Q: What does MACE-MPA-0 (machine-learned potential) give for LaCoInGa (space group Cmmm)?
A: The formation energy is -0.40 eV atom⁻¹.

Q: What does mBJ give for Al2BN3 (space group P3m1) (P = 2 GPa)?
A: The direction-averaged hole mass m_h (harmonic mean) is 0.879 m_0.

Task: estimate the SevenNet-l3i5 (machine-learned potential) result for HfSiO4 (space group I-4m2) (+1.5% biaxial strain in the (001) plane, other dimensions held).
Answer: E_strained − E_unstrained 7.110 meV/atom and mean in-plane normal stress in the tension-positive convention 6.341 GPa

Q: What does DFT (PBE) give for β-pyrochlore CsOs2O6 ((001) plane strained biaxially by -3%)?
A: The calculated energy band gap is 0.00 eV.
When unstrained CsOs2O6 (β-pyrochlore, Fd-3m) is measured, the band gap is 0 eV (a metal, no gap).

Q: What does DFT (LDA) give for MgZn3SSe3 (space group Pm) (+2% biaxial strain in the (001) plane, other dimensions held)?
A: The electron band mass is 0.12 m_0.

Task: estimate the PBE+U result for Rb2MnCoF6 (space group P4/mmm).
Answer: net magnetic moment μ 0.20 Bohr magnetons per atom

Q: What does hybrid DFT (HSE06) give for InZnBiS4 (space group I-4) (P = 0.5 GPa)?
A: The calculated E_g^dir is 2.613 eV.

Q: What does TPSS give for GeSi3C3Sn (space group Pmm2) (+3% uniaxial strain along [100], other dimensions held)?
A: The mean density of states in a window of roughly ±0.2 eV centred on E_F is 0.146 states/eV per atom.

Q: What does DFT (PBE) give for MnAs (manganese arsenide) (space group P63/mmc) (lattice parameters set to MnSb values)?
A: The mean density of states in a window of roughly ±0.2 eV centred on E_F is 0.505 states/eV per atom, the mean Fermi velocity ⟨v_F⟩ is 4.712 10⁵ m/s, the spin polarisation near the Fermi level is 11.57 % and the maximum atom-resolved spin moment is 3.526 μ_B.
Experiment gives unstrained MnAs (P63/mmc) an ordered moment of 3.3 μB (for Mn, 4 K, neutron diffraction).

Task: estimate the MACE-MPA-0+D3(BJ) (machine-learned potential) result for Ca2ZrTiO6 (space group Amm2).
Answer: formation energy -3.33 eV atom⁻¹

Q: What does MACE-MPA-0+D3(BJ) (machine-learned potential) give for YTaO4 (yttrium tantalate) (space group I-4m2) ((001) plane strained biaxially by +1.6%)?
A: The E_strained − E_unstrained is 5.655 meV/atom and the mean in-plane normal stress in the tension-positive convention is 3.765 GPa.

Q: What does CHGNet 0.3.0+D3(BJ) (machine-learned potential) give for LaYTaNbO8 (space group P2) ((001) plane strained biaxially by +1.5%)?
A: The E_strained − E_unstrained is 2.984 meV/atom and the mean in-plane normal stress in the tension-positive convention is 2.268 GPa.

Q: What does DFT (PBEsol) give for a sheet of Ge2SbScSe5 (biaxially strained in plane by +2%) (remark: doubtful)?
A: The ionization potential is 5.11 eV.

Q: What does GFN1-xTB (tight binding) give for ordered Ga1.5Al0.5O3 (space group Cm)?
A: The V/N is 11.1 Å^3/atom.

Q: What does PET-OMat-S (machine-learned potential) give for double perovskite Ba2CaIrO6 (uniaxial strain ε = +2.4% along [001]) (remark: not the ground state)?
A: The V/N is 15.4 Å^3/atom.
Experimentally, unstrained Ba2CaIrO6 (Fm-3m) has a volume of 14.63 Å³/atom (298 K, diffraction).

Task: estimate the DFT (PBE) result for TiVO4 (space group Pmn21) ((001) plane strained biaxially by +0.5%).
Answer: mean density of states in a window of roughly ±0.4 eV centred on E_F 0.340 states/eV per atom, spin polarisation near the Fermi level 95.24 % and maximum atom-resolved spin moment 0.974 μ_B

Q: What does DFT (PBEsol) give for TiNbCo3Al3 (space group R-3m)?
A: The formation energy is -0.27 eV atom⁻¹.

Task: estimate the DFT (PBE) result for Mg4TiN4 (space group P-43m).
Answer: direction-averaged hole mass m_h (harmonic mean) 1.243 m_0, G_VRH 77.95 GPa, E_Hill 194.1 GPa, single-crystal elastic constant C11 241.9 GPa and single-crystal elastic constant C12 69.38 GPa

Q: What does EAM (force field) give for hcp ruthenium (space group P63/mmc)?
A: The G_VRH is 192.4 GPa, the E_Hill is 506.5 GPa, the single-crystal elastic constant C11 is 681.4 GPa, the single-crystal elastic constant C12 is 324.8 GPa, the single-crystal elastic constant C13 is 334.9 GPa and the single-crystal elastic constant C33 is 792.1 GPa.
Experiment gives it a shear modulus of 172 GPa, a Young's modulus of 410 GPa (polycrystal, as cast), a C11 of 563 GPa (hexagonal, single crystal, 298 K), a C12 of 188 GPa, a C13 of 168.2 GPa (hcp, single crystal, 298 K) and a C33 of 624.2 GPa (hcp).

Task: estimate the rev-vdW-DF2 result for GeO (germanium monoxide) (space group P4/nmm).
Answer: V/N 14.3 Å^3/atom

Q: What does DFT (PBEsol) give for CaSrNF (space group R3m)?
A: The calculated energy band gap is 1.80 eV.

Task: estimate the DFT (r2SCAN) result for Nb3Cr2N5 (space group C2/m).
Answer: net magnetic moment μ 0.56 Bohr magnetons per atom

Task: estimate the optB88-vdW result for W2O5 (tungsten pentoxide) (space group Cmmm) ((001) plane strained biaxially by -0.5%).
Answer: calculated energy band gap 0.00 eV

Task: estimate the DFT (PBE) result for AgCrS2 (silver chromium disulfide) (space group R3m) (ferromagnetic) (remark: doubtful: it includes the strain energy of another functional's geometry).
Answer: formation energy -0.57 eV atom⁻¹